Calculated properties

Formula & Symmetry & System & measured & Functional & Remark & Result \\
\hline
TiB$_{2}$ & #164 & (0001) facet & TiB2 (P6/mmm): work function 3.95 eV (Richardson constant 35 A/cm2/K2, thermionic emission) & r2SCAN & - & WF 6.1 eV \\
PrNi4B & P6/mmm & - & - & r2SCAN & - & mean atomic volume 13 Å3/atom \\
Tm$_{2}$HfSb$_{6}$ & #189 & - & - & PBEsol & - & formation energy -0.5 eV per atom \\
pyrochlore Y$_{2}$Mn$_{2}$O$_{7}$ & - & - & saturation moment per atom 0.4818 μB (powder, 5 K, magnetization versus field) & r²SCAN+U & - & largest atomic magnetic moment 2.71 μB; μ_0M_s 0.57 T; magnetic energy difference ΔE = E$_{other}$ − E$_{FM}$ (lowest-energy other order) 5 meV per magnetic atom \\
Mg$_{12}$Cd$_{5}$Zn$_{12}$GeSe$_{30}$ & #8 & (111) facet & - & r2SCAN & - & γ$_{surf}$ 0.5 J/m^2 \\
LuGe$_{2}$O$_{5}$F & #62 & - & - & r2SCAN & - & bulk modulus 198 GPa \\
AlTi15O32 & I-4m2 & - & - & HSE06 & the magnetic order is undecided & magnetic moment 0.0 μB/atom \\
Ti$_{5}$WPt$_{7}$Ge$_{5}$Sb$_{2}$ & #1 & - & - & r2SCAN & - & mean atomic volume 19 Å3/atom \\
Si$_{4}$O$_{5}$(BO$_{3}$)$_{2}$ & #1 & - & - & HSE06 & - & calculated smallest direct gap 7.83 eV \\
Zr$_{5}$TiNi$_{6}$As$_{5}$P & #11 & - & - & r2SCAN & - & density 7.84 g cm⁻³; energy relative to competing phases 28 meV/atom; E$_{coh}$ 5.35 eV per atom; total DOS at the Fermi energy 0.48 per eV per atom \\
Pt & - & (111) facet & - & BEEF-vdW, on RPBE's structures & - & adsorption energy ΔE_H calculated with the BEEF-vdW functional -0.24 eV; BEEF-vdW adsorption energy of CO -1.49 eV; difference in adsorption energies (H minus CO) at the BEEF-vdW level 1.25 eV \\
SrCaAlTaO$_{6}$ & #146 & (02$\bar{2}$1) facet & - & r2SCAN & - & γ$_{surf}$ 1.5 J/m^2 \\